DFT results

Compound & Space group & System & Functional & Remark & Result & lab value \\
\hline
W₃TaSi₈ & Pmmm & - & r2SCAN & - & density of states within about 0.4 eV of the Fermi level 0.197 states/eV per atom & - \\
Zn₃Hg₄Se₂Te₅ & R3m & ε_biax = +2.4% in the (11-20) plane & r2SCAN & - & lowest optical phonon at the zone centre (negative if imaginary) 15.53 cm⁻¹ & - \\
CaSbN & P21/m & - & r2SCAN & - & lowest optical phonon at the zone centre (negative if imaginary) 81.58 cm⁻¹ & - \\
SnHf₂N & R-3m & - & PBEsol & - & density of states within about 0.2 eV of the Fermi level 0.479 states/eV per atom; mean Fermi velocity 5.994 10⁵ m/s; shear modulus (Hill average) 47.64 GPa; Young's modulus (Hill average) 129.6 GPa; elastic constant C11 250.3 GPa; elastic constant C12 107.2 GPa & - \\
Ta₄GeSi & I422 & lattice parameters set to Hf₄GeSi values & SCAN+rVV10 & - & calculated band gap 0.0 eV & - \\
Rh2PtSn & P4/mmm & - & r2SCAN & - & calculated band gap 0.0 eV & - \\
Ag₂ScYS₄ & Cmm2 & - & PBEsol & - & longitudinal speed of sound in a polycrystal 4.937 km/s; transverse speed of sound in a polycrystal 2.664 km/s; elastic Debye temperature 327.8 K & - \\
barium nickelate & P6₃mc & - & PET-OMat-S (machine-learned potential) & - & volume 14 Å³ per atom & volume 13.20 Å³/atom (diffraction) \\
SrNaAs & F-43m & - & PBEsol+D3 & doubtful & hole mass (harmonic mean over directions) 1.110 m_e & - \\
CaRbH₂F & P4/mmm & -0.8% [100] uniaxial strain & PBEsol & - & energy relative to the unstrained cell 0.196 meV/atom; uniaxial stress, positive in tension -0.448 GPa & - \\
Mg₄CsAs₃ & P4/mmm & - & PBEsol+D3(BJ) & without LO-TO splitting & highest zone-center phonon frequency 320 cm⁻¹ & - \\
Dion–Jacobson phase Nb₃Sr₂CsO₁₀ & - & - & r²SCAN+D3(BJ)-ATM & without LO-TO splitting & highest zone-center phonon frequency 947 cm⁻¹ & - \\